SnP2S6 (R3): calculated and measured properties

Lattice constant a. Calculations give 6.034 Å with rev-vdW-DF2, 6.07 Å with DFT-HSE06, 6.154 Å with BEEF-vdW, 6.029 Å with r2SCAN0, 6.07 Å with optB88-vdW, 6.142 Å with DFT-PBE, 6.068 Å with DFT-r2SCAN, 6.254 Å with vdW-DF2, 5.92 Å with DFT (LDA), 6.011 Å with r2SCAN+D3, 6.003 Å with DFT-PBEsol, 6.066 Å with PBE0, 6.078 Å with MS2 and 6.109 Å with LAK. Measurements give 5.999 Å (layered rhombohedral R3, hexagonal setting).

Lattice constant c. Calculations give 18.59 Å with revPBE+D3, 19.48 Å with r2SCAN+rVV10, 22.07 Å with DFT-HSE06, 20.3 Å with DFT-r2SCAN, 24.96 Å with RPBE, 19.84 Å with DFT-PBEsol, 22.09 Å with PBE0, 22.48 Å with DFT-PBE, 20.15 Å with HSEsol, 19.15 Å with PBE+D3(BJ), 19.34 Å with rev-vdW-DF2, 18.81 Å with DFT (LDA), 19.79 Å with OFR2 and 19.39 Å with rVV10. Measurements give 19.424 Å (layered rhombohedral R3, hexagonal setting).

Electronic dielectric constant. Calculations give 6.22 with r2SCAN+rVV10 and r2SCAN, 6.22 with DFT-r2SCAN, 6.22 with r2SCAN and r2SCAN+rVV10, 6.52 with r2SCAN+rVV10 shifted to the HSE06 gap, 5.81 with HSE06, on the structure from r2SCAN+rVV10 and 5.84 with DFT-HSE06. Measurements give 4.551 (single crystal, along c, constant term A).

Band gap. Calculations give 2.16 eV with DFT-HSE06, 2.43 eV with GW (G0W0@r2SCAN), 1.18 eV with DFT-PBEsol, 1.02 eV with DFT (LDA), 0.68 eV with vdW-DF2, 1.48 eV with HLE17, on the r2SCAN+rVV10 structure, 2.68 eV with G0W0@HSE06, on the r2SCAN+rVV10 structure, 2.15 eV with r2SCANh, on the r2SCAN+rVV10 structure, 1.92 eV with mBJ, on the r2SCAN+rVV10 structure, 1.21 eV with DFT-PBE, 1.57 eV with DFT-r2SCAN, 2.52 eV with an optimally tuned hybrid with spin-orbit coupling, on the r2SCAN+rVV10 structure, 1.10 eV with optB86b-vdW and 2.98 eV with PBE0. In the lab it is 2.3 eV (layered rhombohedral R3, single crystal, UV-Vis-NIR transmission).